r²SCAN gives B2 nickel monoaluminide an atomic volume of 11.7 A^3/atom. Measurements on it find a volume of 11.96 Å³/atom (diffraction).
GGA-PBEsol predicts that monoclinic Cu5In3O4 (#6) has an atomic volume of 15.2 A^3/atom.